First-principles data

Q: What does PET-OMat-S (machine-learned potential) give for the calcium europium aluminum germanide CaEu2Al6Ge6 [P-31m, #162]?
A: The stiffness matrix element C44 is 32.70 GPa, the Poisson's ratio (Voigt–Reuss–Hill average) is 0.267, the longitudinal sound velocity vl (polycrystalline) is 4.494 km s⁻¹, the aggregate shear-wave velocity VS is 2.534 km s⁻¹ and the Debye temperature from elastic constants is 298.5 K.

Task: estimate the PET-OMAD-S (machine-learned potential) result for Ca2Ir4ZnSi3 [P-4m2] (on the lattice of Ca2Ir4ZnGe3).
Answer: stiffness matrix element C44 42.60 GPa, Poisson's ratio (Voigt–Reuss–Hill average) 0.330, longitudinal sound velocity vl (polycrystalline) 4.394 km s⁻¹, aggregate shear-wave velocity VS 2.213 km s⁻¹ and Debye temperature from elastic constants 284.1 K

Q: What does SevenNet-0 (machine-learned potential) give for HfSiC2 [R3m]?
A: The stiffness matrix element C44 is 23.39 GPa, the Poisson's ratio (Voigt–Reuss–Hill average) is 0.380, the longitudinal sound velocity vl (polycrystalline) is 5.905 km s⁻¹, the aggregate shear-wave velocity VS is 2.598 km s⁻¹ and the Debye temperature from elastic constants is 371.1 K.

Task: estimate the SevenNet-0 (machine-learned potential) result for the calcium lithium arsenide CaLi4As2 [R-3m, #166].
Answer: stiffness matrix element C44 21.18 GPa, Poisson's ratio (Voigt–Reuss–Hill average) 0.245, longitudinal sound velocity vl (polycrystalline) 5.156 km s⁻¹, aggregate shear-wave velocity VS 2.995 km s⁻¹ and Debye temperature from elastic constants 376.4 K

Task: estimate the rev-vdW-DF2 result for In2TeSe [P63mc].
Answer: stiffness matrix element C44 7.50 GPa and Poisson's ratio (Voigt–Reuss–Hill average) 0.275

Q: What does SevenNet-l3i5 (machine-learned potential) give for the zirconium titanium platinum silicide ZrTiPt2Si2 [P-4m2, #115]?
A: The stiffness matrix element C44 is 39.61 GPa, the Poisson's ratio (Voigt–Reuss–Hill average) is 0.386, the longitudinal sound velocity vl (polycrystalline) is 4.736 km s⁻¹, the aggregate shear-wave velocity VS is 2.038 km s⁻¹ and the Debye temperature from elastic constants is 260.4 K.

Task: estimate the MEAM (force field) result for hcp Co.
Answer: stiffness matrix element C44 68.78 GPa, Poisson's ratio (Voigt–Reuss–Hill average) 0.311, longitudinal sound velocity vl (polycrystalline) 5.895 km s⁻¹, aggregate shear-wave velocity VS 3.087 km s⁻¹ and Debye temperature from elastic constants 461.5 K
Measurements on it find a C44 of 75.5 GPa (single crystal, 300 K), a Poisson's ratio of 0.32 (α (hexagonal)), a longitudinal speed of sound of 5.73 km/s (298 K), a transverse speed of sound of 3.1 km/s (293 K) and a Debye temperature of 445 K (hcp).

Task: estimate the SevenNet-l3i5 (machine-learned potential) result for Pb2CdSnS4 [R-3m].
Answer: stiffness matrix element C44 28.82 GPa, Poisson's ratio (Voigt–Reuss–Hill average) 0.341, longitudinal sound velocity vl (polycrystalline) 3.648 km s⁻¹, aggregate shear-wave velocity VS 1.791 km s⁻¹ and Debye temperature from elastic constants 205.0 K

Q: What does PET-MAD-S 1.6+D3(BJ) (machine-learned potential) give for CBrN [R3m, #160]?
A: The stiffness matrix element C44 is 1.84 GPa and the Poisson's ratio (Voigt–Reuss–Hill average) is 0.291.

Q: What does MACE-MPA-0 (machine-learned potential) give for the nickel cobalt silicide NiCoSi [P4/nmm, #129] (on the lattice of RuCoSi)?
A: The stiffness matrix element C44 is 36.71 GPa and the Poisson's ratio (Voigt–Reuss–Hill average) is 0.365.

Q: What does PET-OMat-S (machine-learned potential) give for intermetallic SrNiPb3 [I4mm, #107]?
A: The stiffness matrix element C44 is 5.96 GPa, the Poisson's ratio (Voigt–Reuss–Hill average) is 0.383, the longitudinal sound velocity vl (polycrystalline) is 2.582 km s⁻¹, the aggregate shear-wave velocity VS is 1.123 km s⁻¹ and the Debye temperature from elastic constants is 124.2 K.

Task: estimate the rigid-ion Morse (force field) result for ScZn3AlO6 [R3m].
Answer: stiffness matrix element C44 53.92 GPa, Poisson's ratio (Voigt–Reuss–Hill average) 0.355, longitudinal sound velocity vl (polycrystalline) 7.203 km s⁻¹, aggregate shear-wave velocity VS 3.417 km s⁻¹ and Debye temperature from elastic constants 514.5 K

Q: What does PET-OMat-S (machine-learned potential) give for Hf3Te2Se [R32, #155]?
A: The stiffness matrix element C44 is 111.4 GPa, the Poisson's ratio (Voigt–Reuss–Hill average) is 0.246, the longitudinal sound velocity vl (polycrystalline) is 4.441 km s⁻¹, the aggregate shear-wave velocity VS is 2.578 km s⁻¹ and the Debye temperature from elastic constants is 302.6 K.

Task: estimate the PET-MAD-S 1.6 (machine-learned potential) result for In4Ga2P3As3 [P-4m2].
Answer: stiffness matrix element C44 43.01 GPa, Poisson's ratio (Voigt–Reuss–Hill average) 0.277, empirically estimated Vickers hardness 4.972 GPa, longitudinal sound velocity vl (polycrystalline) 4.601 km s⁻¹, aggregate shear-wave velocity VS 2.555 km s⁻¹ and Debye temperature from elastic constants 289.2 K

Q: What does PET-OMat-S (machine-learned potential) give for the tantalum vanadium silicide Ta5VSi4 [P4/m, #83]?
A: The stiffness matrix element C44 is 137.9 GPa, the Poisson's ratio (Voigt–Reuss–Hill average) is 0.261, the longitudinal sound velocity vl (polycrystalline) is 5.560 km s⁻¹, the aggregate shear-wave velocity VS is 3.164 km s⁻¹ and the Debye temperature from elastic constants is 420.2 K.

Q: What does HSE06 give for the lanthanum palladium arsenide LaPdAs [I41md, #109]?
A: The stiffness matrix element C44 is 30.59 GPa, the Poisson's ratio (Voigt–Reuss–Hill average) is 0.332, the longitudinal sound velocity vl (polycrystalline) is 4.388 km s⁻¹, the aggregate shear-wave velocity VS is 2.202 km s⁻¹ and the Debye temperature from elastic constants is 260.0 K.

Task: estimate the SevenNet-0 (machine-learned potential) result for MgTi3Cu4 [R-3m].
Answer: stiffness matrix element C44 19.31 GPa, Poisson's ratio (Voigt–Reuss–Hill average) 0.393, longitudinal sound velocity vl (polycrystalline) 4.703 km s⁻¹, aggregate shear-wave velocity VS 1.977 km s⁻¹ and Debye temperature from elastic constants 270.9 K

Q: What does GFN1-xTB (tight binding) give for the scandium bismuth selenide ScBi4Se7 [P-3m1, #164]?
A: The stiffness matrix element C44 is 10.58 GPa and the Poisson's ratio (Voigt–Reuss–Hill average) is 0.215.

Q: What does PET-OMat-S (machine-learned potential) give for Y2TiCu6 [P6/mmm]?
A: The stiffness matrix element C44 is 19.32 GPa, the Poisson's ratio (Voigt–Reuss–Hill average) is 0.385, the longitudinal sound velocity vl (polycrystalline) is 4.086 km s⁻¹, the aggregate shear-wave velocity VS is 1.770 km s⁻¹ and the Debye temperature from elastic constants is 233.4 K.

Q: What does PET-OMat-S+D3(BJ) (machine-learned potential) give for Zn7S2Se2Te3 [R3m, #160]?
A: The stiffness matrix element C44 is 21.65 GPa, the Poisson's ratio (Voigt–Reuss–Hill average) is 0.306, the longitudinal sound velocity vl (polycrystalline) is 4.167 km s⁻¹, the aggregate shear-wave velocity VS is 2.204 km s⁻¹ and the Debye temperature from elastic constants is 254.1 K.

Task: estimate the SevenNet-0 (machine-learned potential) result for the yttrium sulfide Y2S3 [P-3m1, #164].
Answer: stiffness matrix element C44 41.43 GPa, Poisson's ratio (Voigt–Reuss–Hill average) 0.376, longitudinal sound velocity vl (polycrystalline) 4.837 km s⁻¹, aggregate shear-wave velocity VS 2.154 km s⁻¹ and Debye temperature from elastic constants 252.6 K

Q: What does PET-OMat-S+D3(BJ) (machine-learned potential) give for the ruthenium oxide RuO4 [I-42m, #121]?
A: The stiffness matrix element C44 is 9.87 GPa and the Poisson's ratio (Voigt–Reuss–Hill average) is 0.203.

Q: What does MACE-MPA-0 (machine-learned potential) give for Y2CN2O2 [P63/mmc, #194]?
A: The stiffness matrix element C44 is 30.39 GPa and the Poisson's ratio (Voigt–Reuss–Hill average) is 0.353.

Q: What does SevenNet-0 (machine-learned potential) give for ScAuIn [P-62m]?
A: The stiffness matrix element C44 is 13.34 GPa, the Poisson's ratio (Voigt–Reuss–Hill average) is 0.432, the longitudinal sound velocity vl (polycrystalline) is 3.261 km s⁻¹, the aggregate shear-wave velocity VS is 1.126 km s⁻¹ and the Debye temperature from elastic constants is 138.0 K.

Task: estimate the PET-OMat-S (machine-learned potential) result for the sodium indium titanium fluoride NaInTiF6 [P312, #149].
Answer: stiffness matrix element C44 8.02 GPa, Poisson's ratio (Voigt–Reuss–Hill average) 0.332, longitudinal sound velocity vl (polycrystalline) 3.277 km s⁻¹, aggregate shear-wave velocity VS 1.643 km s⁻¹ and Debye temperature from elastic constants 209.1 K

Task: estimate the PBEsol result for intermetallic Ni2Co4Al3 [P-3m1, #164] (on the lattice of Ti2Co4Al3).
Answer: stiffness matrix element C44 34.11 GPa and maximum local spin moment 1.168 μB

Q: What does PET-OMat-S (machine-learned potential) give for the aluminum cobalt nickel carbide AlCoNi2C [P4/mmm, #123]?
A: The stiffness matrix element C44 is 47.78 GPa, the Poisson's ratio (Voigt–Reuss–Hill average) is 0.347, the longitudinal sound velocity vl (polycrystalline) is 6.737 km s⁻¹, the aggregate shear-wave velocity VS is 3.260 km s⁻¹ and the Debye temperature from elastic constants is 496.7 K.

Q: What does PET-OMat-S (machine-learned potential) give for intermetallic Nb5Mn4Rh [P4/mmm, #123]?
A: The stiffness matrix element C44 is 53.59 GPa, the Poisson's ratio (Voigt–Reuss–Hill average) is 0.356, the longitudinal sound velocity vl (polycrystalline) is 5.758 km s⁻¹, the aggregate shear-wave velocity VS is 2.720 km s⁻¹ and the Debye temperature from elastic constants is 370.9 K.

Task: estimate the SevenNet-l3i5+D3(BJ) (machine-learned potential) result for ZnAl2GeO6 [P-3m1, #164].
Answer: stiffness matrix element C44 29.26 GPa and Poisson's ratio (Voigt–Reuss–Hill average) 0.268

Task: estimate the SevenNet-l3i5 (machine-learned potential) result for intermetallic PtRhNiAl3 [P4mm, #99].
Answer: stiffness matrix element C44 63.74 GPa, Poisson's ratio (Voigt–Reuss–Hill average) 0.423, longitudinal sound velocity vl (polycrystalline) 4.991 km s⁻¹, aggregate shear-wave velocity VS 1.821 km s⁻¹ and Debye temperature from elastic constants 258.3 K

Task: estimate the PET-OMat-S (machine-learned potential) result for the tantalum ruthenium aluminum germanide TaRu2Al2Ge [I4/mmm, #139].
Answer: stiffness matrix element C44 81.30 GPa, Poisson's ratio (Voigt–Reuss–Hill average) 0.301, longitudinal sound velocity vl (polycrystalline) 5.562 km s⁻¹, aggregate shear-wave velocity VS 2.968 km s⁻¹ and Debye temperature from elastic constants 403.4 K

Q: What does HSE06 give for MgMnRhPt [F-43m]?
A: The stiffness matrix element C44 is 94.98 GPa, the maximum local spin moment is 4.317 μB, the Poisson's ratio (Voigt–Reuss–Hill average) is 0.279, the longitudinal sound velocity vl (polycrystalline) is 4.852 km s⁻¹, the aggregate shear-wave velocity VS is 2.686 km s⁻¹ and the Debye temperature from elastic constants is 362.1 K.